{"formula": "Sc3YAlN5", "sg": "R3m", "xc": "PBE", "lattice constant a [Å]": 3.199, "lattice constant c [Å]": 39.00, "density [g/cm³]": 4.624, "mean distance to the nearest neighbour [Å]": 2.240}
{"formula": "Ru3O4", "sg": "Fd-3m", "xc": "PET-OMat-S (machine-learned potential)", "volume [Å³ per atom]": 11.5}
{"formula": "ZrN", "sg": "P6_3/mmc", "xc": "revPBE", "density of states within about 0.2 eV of the Fermi level [states/eV per atom]": 0.264}
{"formula": "GeTe2", "sg": "P4_2/mnm", "xc": "PBE", "mean distance to the nearest neighbour [Å]": 2.835, "lattice constant a [Å]": 6.699, "lattice constant c [Å]": 4.206, "mean distance from the Te site to its 3 nearest neighbours [Å]": 2.835}
{"formula": "HfZrTi2O8", "sg": "P2", "case": "+1.5% uniaxial strain along [010]", "xc": "r2SCAN", "volume [Å³ per atom]": 11.4}
{"formula": "CuIn2Sn2", "sg": "I4/mmm", "xc": "optB88-vdW", "lowest optical phonon at the zone centre (negative if imaginary) [cm⁻¹]": 19.29}
{"formula": "Ti4InAlP2", "sg": "P-6m2", "xc": "LDA", "remark": "doubtful: it includes the strain energy of another functional's geometry", "formation energy [eV per atom]": -0.77}
{"formula": "macedonite (PbTiO3)", "case": "+3% uniaxial deformation along [001]", "xc": "PBE", "remark": "doubtful: it relaxed to a cell whose proportions differ from the given one's by over 8%", "volume [Å³ per atom]": 14.3, "experiment": "unstrained PbTiO3 (P4mm): volume = 12.62 Å³/atom (298 K, diffraction)"}
{"formula": "SnGeO4", "sg": "Cmmm", "case": "-3% uniaxial deformation along [001]", "xc": "PET-MAD-S 1.6 (machine-learned potential)", "energy relative to the unstrained cell [meV/atom]": 11.28, "uniaxial stress, positive in tension [GPa]": -11.54}
{"formula": "pyrophanite (MnTiO3)", "sg": "R-3", "case": "+1% uniaxial deformation along [0001]", "xc": "MACE-MPA-0 (machine-learned potential)", "volume [Å³ per atom]": 11.5, "experiment": "unstrained MnTiO3 (R-3): volume = 10.89 Å³/atom (diffraction)"}
{"formula": "α-Ti", "sg": "P6_3/mmc", "xc": "PBEsol", "elastic Debye temperature [K]": 399.9, "experiment": "Debye temperature = 415 K (α, A3)"}
{"formula": "AlB5N6", "sg": "P-62m", "case": "-1.5% uniaxial deformation along [1-100]", "xc": "r2SCAN+D3(BJ)", "volume [Å³ per atom]": 9.4}
{"formula": "PtNiCu", "sg": "P3m1", "xc": "r2SCAN", "theoretical band gap [eV]": 0.00}
{"formula": "La2SiGeO7", "sg": "Cm", "xc": "r2SCAN", "mean distance from the La site to its 6 nearest neighbours [Å]": 2.425}
{"formula": "Si2P2O", "sg": "Cmc2_1", "xc": "PBEsol", "formation energy [eV per atom]": -0.81}
{"formula": "Zr3TiPt4Si4", "sg": "Pm", "xc": "PET-MAD-S 1.6 (machine-learned potential)", "volume [Å³ per atom]": 16.0}